First-principles data

DFT-r2SCAN run on Li4SiO4 (I-42m) finished: crystal density = 2.41 g cm⁻³, signed distance to the hull of all other phases (positive above) = 48 meV/atom, cohesive energy (E_coh) = 4.99 eV atom⁻¹ [measured: Li4SiO4 (P21/m): density 2.39 g/cm³ (298 K)]
r2SCAN+U run on NiAgO2 (P2_1/c) (remark: the magnetic order is undecided) finished: highest magnetic moment on any atom = 1.13 μB, magnetization = 0.25 T, absolute spin polarisation at the Fermi level = 100 %, E(lowest non-FM order) − E(FM) = 3 meV per magnetic atom [measured: NiAgO2 (2H hexagonal, charge-ordered sqrt3 x sqrt3 cell, P6322): ordered moment 1.522 μB (for Ni, 4 K, neutron powder diffraction)]
DFT-HSE06 run on Ga2CuLiSe4 (Pc) finished: calculated bandgap energy = 2.23 eV
DFT-r2SCAN run on orthorhombic BaSi2 finished: crystal density = 3.63 g cm⁻³, signed distance to the hull of all other phases (positive above) = -30 meV/atom, cohesive energy (E_coh) = 4.25 eV atom⁻¹ [measured: density 3.68 g/cm³ (orthorhombic BaSi2 type)]
DFT-r2SCAN run on CsFeC2O6 (R-3c) finished: V/N = 14.1 Å³ per atom
DFT-HSE06 run on AuRbSe2 (Pmmm) finished: magnetization M = 0.00 μ_B/atom
r2SCAN+U run on CoZnGe2O6 (C2/c) finished: spin polarisation of the current along its most favourable direction = 0.0 %, maximum altermagnetic splitting ΔE_max = 0.00 eV, avg. altermagnetic splitting ΔE_avg = 0.000 eV
r2SCAN+rVV10 run on ThNF (R-3m) finished: heat of formation = -3.18 eV atom⁻¹
DFT-PBE run on Ga2Nb3 (P4/mbm), nonmagnetic calculation finished: V/N = 17.0 Å³ per atom [measured: Ga2Nb3 (P4/mbm): volume 16.77 Å³/atom (diffraction)]
DFT-HSE06 run on HgCa2Sb2 (Cmc2_1) finished: calculated min. direct gap = 0.73 eV, crystal density = 5.86 g cm⁻³, signed distance to the hull of all other phases (positive above) = -34 meV/atom
r2SCAN+rVV10 run on AgLu5Se8 (C2/m) finished: crystal density = 7.54 g cm⁻³, cohesive energy (E_coh) = 5.25 eV atom⁻¹
DFT-HSE06 run on Pb4AuCs3 (Pmmn) finished: calculated bandgap energy = 0.87 eV
DFT-r2SCAN run on CeRu2B2 (Fddd) finished: magnetization M = 0.11 μ_B/atom
DFT-r2SCAN run on BeNi8YSi4 (I4/mcm) finished: calculated bandgap energy = 0.00 eV
G₀W₀@r2SCAN run on BeY2Ca2N4 (P4/nmm), start: r²SCAN finished: minimum direct G0W0 band gap (r2SCAN starting point) = 1.53 eV, smallest vertical gap minus band gap by single-shot GW on r2SCAN orbitals = 0.00 eV
DFT-r2SCAN run on WScN3 (R3c) finished: V/N = 11.6 Å³ per atom
r2SCAN+rVV10 run on LuSBr (P4/nmm) finished: V/N = 26.8 Å³ per atom
r2SCAN+rVV10 run on Mn2CsPSe (I4mm) finished: magnetization M = 0.00 μ_B/atom
r2SCAN+U run on TiFeO3 (C2) finished: magnetization M = 0.00 μ_B/atom
DFT-PBE run on cubic Laves phase Mg2La finished: bulk modulus K = 36 GPa
DFT-HSE06 run on SnZnCu2S4 (I-4) finished: calculated bandgap energy = 1.34 eV
r2SCAN+U+rVV10 run on Fe3Br5F2 (P2/m) finished: highest magnetic moment on any atom = 3.97 μB, magnetization = 0.15 T, E(lowest non-FM order) − E(FM) = -2 meV per magnetic atom
DFT-r2SCAN run on Ga2Pt3Y (P6/mmm) finished: crystal density = 12.83 g cm⁻³, cohesive energy (E_coh) = 5.44 eV atom⁻¹, density of states at the Fermi energy = 0.29 per eV per atom
DFT-r2SCAN run on RuUAs2 (P4/nmm) finished: V/N = 19.3 Å³ per atom